Formula	Space group	Case	Functional	Remark	Result	experiment
KAgZnSeS	P-1	-	r2SCAN	-	V/N 26 Å³/atom	-
In4Al3P6As	Cm	-	r2SCAN	-	calculated direct band gap 1.887 eV	-
cubic Sr₈RuRh₃	Pm-3m, no. 221	-	PBEsol	-	isotropic Poisson ratio (VRH) 0.332; polycrystalline longitudinal elastic wave velocity v_l 3.260 km/s; S-wave velocity of the polycrystalline material 1.635 km/s; θ_D from elastic constants 174.1 K	-
rhombohedral ScBiSbInO₆	R3, no. 146	P = 2 GPa	r2SCAN	without LO-TO splitting	top zone-centre optical mode 690 cm-1	-
tetragonal WRu₂Si	P4/mmm, no. 123	-	BEEF-vdW	-	calculated VBM–CBM gap 0.0 eV	-
BaZn2Sn3	P6/mmm	-	PBEsol	doubtful	density of states within about 0.2 eV of the Fermi energy 0.369 states/eV per atom	-
V2MoRu	Fm-3m	-	SG4	-	formation energy from the elements -0.3 eV/atom	-
tetragonal Sc₂Au₂CuAg	I4/mmm, no. 139	-	r2SCAN	-	formation energy from the elements -0.6 eV/atom	-
orthorhombic SiC	Imm2, no. 44	-	PET-MAD-S 1.6 (machine-learned potential)	-	V/N 11 Å³/atom	SiC (R3m): volume 10.33 Å³/atom (diffraction)
tetragonal Ta₃Se₂	I4/mmm, no. 139	-	vdW-DF-cx	doubtful: it includes the strain energy of another functional's geometry	formation energy from the elements -0.5 eV/atom	-
CoLi7	I4/mmm	-	MACE-MPA-0 (machine-learned potential)	without LO-TO splitting	top zone-centre optical mode 371 cm-1	-
orthorhombic ordered Ga₀.₂₅Al₀.₇₅N	Amm2, no. 38	(001) plane strained biaxially by -1.5%	r2SCAN	-	maximum first-shell Ga–neighbour separation r_max 1.939 angstrom; strain along the (001) plane normal 1.558 %	-
Li2AuCu3	P4/mmm	on the lattice of Pd2AuCu3	HSE06	-	calculated VBM–CBM gap 0.0 eV	-
delafossite PdCoO₂	-	P = 2.5 GPa	r2SCAN	-	density of states within about 0.2 eV of the Fermi energy 0.119 states/eV per atom; unscreened plasma energy averaged over polarisation directions 3.821 eV; ω_p (basal plane) 4.676 eV; direction-averaged ρλ 23.13 10⁻¹⁶ Ω m²; in-plane ρ_0 × λ (⊥ c) 15.45 10⁻¹⁶ Ω m²	PdCoO2 (R-3m) at ambient pressure: plasma energy 0.285 eV (single crystal, along c, 295 K, polarized reflectance), plasma energy 4.13 eV (in the basal plane, Drude-Lorentz fit to infrared conductivity)
tetragonal Cs₂NbO₃F	I4mm, no. 107	-	r2SCAN+D3(BJ)-ATM	-	reciprocal of the direction-averaged inverse hole effective mass 1.689 m_e	-
orthorhombic InSnSb₂	Cmmm, no. 65	-	r2SCAN	without LO-TO splitting	top zone-centre optical mode 133 cm-1	-